## KBa2CoO4 (space group C2/c)
r²SCAN+U results
volume per atom: 18.6 Å3/atom

## NaMnF4 (space group P21/c)
GGA-PBE results
volume per atom: 13.7 Å3/atom
measured: volume = 12.78 Å³/atom (diffraction)

## KNaCd2H6 (potassium sodium cadmium hydride) (space group R32)
r²SCAN results
crystal density: 3.74 g cm⁻³
ΔE vs. competing phases: 103 meV/atom
cohesion energy: 1.85 eV per atom
DOS at the Fermi level: 0.05 per eV per atom

## CdNiTe (space group F-43m)
r²SCAN results
crystal density: 8.22 g cm⁻³
ΔE vs. competing phases: 249 meV/atom
cohesion energy: 2.79 eV per atom
DOS at the Fermi level: 0.26 per eV per atom

## La$_{3}$Mg (space group Fm$\bar{3}$m, cubic)
GGA-PBE results
E$_{f}$: 0.05 eV per atom

## Ti7Fe9Si2 (space group R-3m)
r²SCAN results
net magnetization: 0.64 μB/atom

## EuAlHO$_{2}$ (space group P4/mmm, tetragonal)
r²SCAN results
volume per atom: 10.5 Å3/atom

## RbOH (space group R3m, rhombohedral)
r²SCAN+rVV10 results
crystal density: 3.42 g cm⁻³
ΔE vs. competing phases: 60 meV/atom
cohesion energy: 3.40 eV per atom
measured: RbOH (P21/m): density = 3.203 g/cm³ (284 K)

## CaReB4 (space group Cmmm)
GGA-PBE results
E$_{f}$: -0.38 eV per atom

## KAuI$_{4}$ (space group I4/mcm, tetragonal)
HSE06 results
theoretical bandgap: 1.13 eV

## BaBe$_{2}$Se$_{3}$ (space group Cmcm, orthorhombic)
r²SCAN results
net magnetization: 0.00 μB/atom

## SrIrSi (space group P213)
r²SCAN results
volume per atom: 22.7 Å3/atom